Computed values

TaSiGe2 (P-4m2)
functional: GGA-PBE
remark: without LO-TO splitting
highest-frequency Γ mode without LO–TO splitting: 309 cm^-1

CaIn2 (Fd-3m)
functional: r²SCAN
remark: without LO-TO splitting
highest-frequency Γ mode without LO–TO splitting: 190 cm^-1

Na2WS4 (Fd-3m)
functional: PET-MAD-S 1.6 (machine-learned potential)
remark: without LO-TO splitting
highest-frequency Γ mode without LO–TO splitting: 476 cm^-1

Ir2NiAgAl8 (C222)
functional: MACE-MPA-0 (machine-learned potential)
remark: without LO-TO splitting
highest-frequency Γ mode without LO–TO splitting: 335 cm^-1

SnS, sheet, uniaxial Δa/a0 = +1.6%, with a the shortest lattice vector
functional: DFT-LDA
remark: without LO-TO splitting
highest-frequency Γ mode without LO–TO splitting: 299 cm^-1

CuSn (P63/mmc), using the AuSn cell parameters
functional: r²SCAN
remark: without LO-TO splitting
highest-frequency Γ mode without LO–TO splitting: 116 cm^-1

3R-MoSe2 (R3m)
functional: rev-vdW-DF2
remark: without LO-TO splitting
highest-frequency Γ mode without LO–TO splitting: 338 cm^-1
measured: MoSe2 (bilayer, P63/mmc): highest zone-centre phonon 354 cm⁻¹ (few layers, 2 layers, 4 K, near-resonant Raman)

anatase TiO2, [001] axis strained uniaxially by -1.5%
functional: GFN1-xTB (tight binding)
remark: without LO-TO splitting
highest-frequency Γ mode without LO–TO splitting: 531 cm^-1
measured: unstrained TiO2 (anatase, I41/amd): highest zone-centre phonon 639 cm⁻¹ (powder, Raman)

BeZnSe2 (P3m1)
functional: GGA-PBE
remark: without LO-TO splitting
highest-frequency Γ mode without LO–TO splitting: 492 cm^-1

Mg4As2Se (P-6m2)
functional: MACE-MPA-0 (machine-learned potential)
remark: without LO-TO splitting
highest-frequency Γ mode without LO–TO splitting: 422 cm^-1

Ag2CuSn (P-6m2)
functional: PET-MAD-S 1.6 (machine-learned potential)
remark: without LO-TO splitting
highest-frequency Γ mode without LO–TO splitting: 190 cm^-1

CsCl-type MgLa
functional: r²SCAN
remark: without LO-TO splitting
highest-frequency Γ mode without LO–TO splitting: 200 cm^-1

Ni7Ru (Fm-3m)
functional: GGA-PBEsol
remark: without LO-TO splitting
highest-frequency Γ mode without LO–TO splitting: 307 cm^-1

TiAl (P-6m2)
functional: GGA-PBE
remark: without LO-TO splitting
highest-frequency Γ mode without LO–TO splitting: 337 cm^-1

ordered W0.5Mo0.5Se2 (P-6m2), biaxial ε∥ = +2.4%, (0001) plane
functional: DFT-LDA
remark: without LO-TO splitting
highest-frequency Γ mode without LO–TO splitting: 348 cm^-1

HfZr2Si3C6 (P31m)
functional: MACE-MPA-0 (machine-learned potential)
remark: without LO-TO splitting
highest-frequency Γ mode without LO–TO splitting: 679 cm^-1

Ta2O5 (Cmmm)
functional: GGA-PBE
remark: without LO-TO splitting
highest-frequency Γ mode without LO–TO splitting: 833 cm^-1

half-Heusler YPtSb
functional: optB88-vdW
remark: without LO-TO splitting
highest-frequency Γ mode without LO–TO splitting: 175 cm^-1

Ba2ZrSnO6 (P4/mmm), (001)-plane biaxial strain: +1%, cell clamped out of plane
functional: rigid-ion Morse (force field)
remark: without LO-TO splitting
highest-frequency Γ mode without LO–TO splitting: 789 cm^-1

CuBr-IV
functional: optB88-vdW
remark: without LO-TO splitting
highest-frequency Γ mode without LO–TO splitting: 170 cm^-1
measured: CuBr (F-43m): highest zone-centre phonon 135 cm⁻¹ (77 K, inelastic neutron scattering)

PbGe7 (Pmm2)
functional: GFN1-xTB (tight binding)
remark: without LO-TO splitting
highest-frequency Γ mode without LO–TO splitting: 223 cm^-1

ordered ZrS1.5Se0.5 (P3m1)
functional: GFN1-xTB (tight binding)
remark: doubtful: it relaxed to a cell whose proportions differ from the given one's by over 8%; without LO-TO splitting
highest-frequency Γ mode without LO–TO splitting: 330 cm^-1

CaMnF4 (I4/mcm), biaxial ε∥ = +2.4%, (001) plane
functional: GGA-PBE
remark: without LO-TO splitting
highest-frequency Γ mode without LO–TO splitting: 421 cm^-1

CaCu5-type SrCu5, biaxial ε∥ = -2%, (0001) plane
functional: GGA-PBEsol
remark: without LO-TO splitting
highest-frequency Γ mode without LO–TO splitting: 251 cm^-1